Calculated properties

open-framework silicon (Si24) (space group No. 63) was studied in PBEsol, where its polycrystalline transverse sound velocity equals 4.631 km s⁻¹ and its Debye temperature ΘD from the average sound velocity equals 550.7 K. In experiments on Si (cubic, Fd-3m), the transverse speed of sound is 5.3 km/s. In experiments on Si (phase not stated), the Debye temperature is 658 K (1 to 100 K, calorimetric).

Al2PAs (space group R3m) was studied in PBE+D3, where its polycrystalline transverse sound velocity equals 3.831 km s⁻¹ and its Debye temperature ΘD from the average sound velocity equals 453.1 K.

Within PBE, indium antimonide (space group No. 63) is found to have a polycrystalline transverse sound velocity of 1.633 km s⁻¹ and a Debye temperature ΘD from the average sound velocity of 175.8 K. Measurements on InSb (F-43m) find a transverse speed of sound of 1.91 km/s (293 K). Measurements on InSb (zincblende, F-43m) find a Debye temperature of 203 K (300 K).

Within PBE+D3(BJ), tantalum diselenide (space group No. 205) is found to have a polycrystalline transverse sound velocity of 1.971 km s⁻¹ and a Debye temperature ΘD from the average sound velocity of 239.1 K. Measurements on TaSe2 (1T, commensurate CDW (star-of-David), triclinic AC stacking, P-1) find a Debye temperature of 206 K (single crystal, calorimetric, specific heat).

Within PBEsol, Al3SbAs2 (space group No. 119) is found to have a polycrystalline transverse sound velocity of 2.987 km s⁻¹ and a Debye temperature ΘD from the average sound velocity of 338.8 K.

Within LDA, B1 gallium nitride is found to have a polycrystalline transverse sound velocity of 4.671 km s⁻¹ and a Debye temperature ΘD from the average sound velocity of 732.6 K. Measurements on GaN (P63mc) find a transverse speed of sound of 4.44 km/s (from the single-crystal elastic constants) and a Debye temperature of 653 K (single crystal, from elastic constants, average of measured single-crystal elastic constants).

Within PBEsol, GaAlP2 (space group No. 160) is found to have a polycrystalline transverse sound velocity of 3.889 km s⁻¹ and a Debye temperature ΘD from the average sound velocity of 471.9 K.

Within Tersoff (force field), gallium arsenide is found to have a polycrystalline transverse sound velocity of 2.694 km s⁻¹ and a Debye temperature ΘD from the average sound velocity of 316.1 K. When it is measured, the transverse speed of sound is 3.35 km/s (single crystal, 300 K, piezoelectrically active shear mode) and the Debye temperature is 344 K (cubic).

Within PBE, AgCuAl2 (space group No. 10) is found to have a polycrystalline transverse sound velocity of 2.187 km s⁻¹ and a Debye temperature ΘD from the average sound velocity of 294.8 K.

Zn3Mg3N4 (space group No. 10) was studied in PBE, where its polycrystalline transverse sound velocity equals 3.048 km s⁻¹ and its Debye temperature ΘD from the average sound velocity equals 439.0 K.

CuNi2O3 (space group No. 63) was studied in MACE-MPA-0 (machine-learned potential) (remark: doubtful: it relaxed to a cell whose proportions differ from the given one's by over 8%), where its polycrystalline transverse sound velocity equals 3.521 km s⁻¹ and its Debye temperature ΘD from the average sound velocity equals 553.5 K.

LiTaTeO6 (space group Imma) was studied in PBEsol, where its polycrystalline transverse sound velocity equals 4.051 km s⁻¹ and its Debye temperature ΘD from the average sound velocity equals 541.4 K.

Al3PAsSb (space group P3m1) was studied in PBEsol+D3, where its polycrystalline transverse sound velocity equals 3.205 km s⁻¹ and its Debye temperature ΘD from the average sound velocity equals 368.2 K.

Within PBEsol, CsGeClI2 (space group No. 47) is found to have a polycrystalline transverse sound velocity of 1.593 km s⁻¹ and a Debye temperature ΘD from the average sound velocity of 159.8 K.

Within PBEsol, Al3P2As (space group No. 156) is found to have a polycrystalline transverse sound velocity of 3.921 km s⁻¹ and a Debye temperature ΘD from the average sound velocity of 469.2 K.

In8P3As5 (space group No. 6) (Pm order with 46% unlike pairs) was studied in SevenNet-0 (machine-learned potential), where its polycrystalline transverse sound velocity equals 1.989 km s⁻¹ and its Debye temperature ΘD from the average sound velocity equals 217.6 K.

Within PBEsol, In2Al3P4As (space group R3m) is found to have a polycrystalline transverse sound velocity of 3.204 km s⁻¹ and a Debye temperature ΘD from the average sound velocity of 374.8 K.

InGa2N3 (space group No. 44) was studied in PBEsol, where its polycrystalline transverse sound velocity equals 3.587 km s⁻¹ and its Debye temperature ΘD from the average sound velocity equals 511.6 K.

Within optB88-vdW, Al2AsSb (space group No. 160) is found to have a polycrystalline transverse sound velocity of 2.994 km s⁻¹ and a Debye temperature ΘD from the average sound velocity of 330.1 K.

In2AlN3 (space group No. 119) was studied in LDA, where its polycrystalline transverse sound velocity equals 3.268 km s⁻¹ and its Debye temperature ΘD from the average sound velocity equals 458.5 K.

Within PBEsol, MoCoSi (space group No. 216) is found to have a polycrystalline transverse sound velocity of 3.499 km s⁻¹ and a Debye temperature ΘD from the average sound velocity of 486.6 K.

Within r2SCAN, manganese selenide (space group No. 194) is found to have a polycrystalline transverse sound velocity of 2.366 km s⁻¹ and a Debye temperature ΘD from the average sound velocity of 291.0 K. When MnSe (cubic, Fm-3m) is measured, the Debye temperature is 360 K.

Within PET-OMat-S (machine-learned potential), CdSn2Se2Te (space group C2/c) (C2 order with 56% unlike pairs) is found to have a polycrystalline transverse sound velocity of 1.748 km s⁻¹ and a Debye temperature ΘD from the average sound velocity of 189.3 K.

Within PBEsol, Sn2CGe (space group No. 156) is found to have a polycrystalline transverse sound velocity of 2.272 km s⁻¹ and a Debye temperature ΘD from the average sound velocity of 271.2 K.

Within MACE-MPA-0 (machine-learned potential), aluminum arsenide (space group No. 205) is found to have a polycrystalline transverse sound velocity of 2.985 km s⁻¹ and a Debye temperature ΘD from the average sound velocity of 353.8 K. When AlAs (sphalerite, F-43m) is measured, the Debye temperature is 400 K.

ScIn2AlN4 (space group Fmmm) was studied in PET-OMat-S (machine-learned potential), where its polycrystalline transverse sound velocity equals 4.095 km s⁻¹ and its Debye temperature ΘD from the average sound velocity equals 597.7 K.

ScAl3O6 (space group No. 148) was studied in rigid-ion Morse (force field), where its polycrystalline transverse sound velocity equals 5.281 km s⁻¹ and its Debye temperature ΘD from the average sound velocity equals 837.8 K.

anti-NiAs-type niobium nitride was studied in rev-vdW-DF2, where its polycrystalline transverse sound velocity equals 4.791 km s⁻¹ and its Debye temperature ΘD from the average sound velocity equals 712.8 K. Measurements on NbN (hexagonal epsilon-NbN, P63/mmc) find a transverse speed of sound of 4.91 km/s (ceramic, 300 K, ultrasonic interferometry) and a Debye temperature of 738 K (ceramic, 300 K, from elastic constants, ultrasonic interferometry).

RhCo (space group Imma) was studied in MACE-MPA-0 (machine-learned potential), where its polycrystalline transverse sound velocity equals 3.384 km s⁻¹ and its Debye temperature ΘD from the average sound velocity equals 477.8 K.

Within PBEsol, Mg2CdCaO4 (space group Cm) is found to have a polycrystalline transverse sound velocity of 2.721 km s⁻¹ and a Debye temperature ΘD from the average sound velocity of 376.5 K.

Within PBEsol, InAlN2 (space group No. 156) is found to have a polycrystalline transverse sound velocity of 3.661 km s⁻¹ and a Debye temperature ΘD from the average sound velocity of 519.3 K.

magnesium chromite (space group No. 141) was studied in r2SCAN, where its polycrystalline transverse sound velocity equals 4.134 km s⁻¹ and its Debye temperature ΘD from the average sound velocity equals 633.2 K.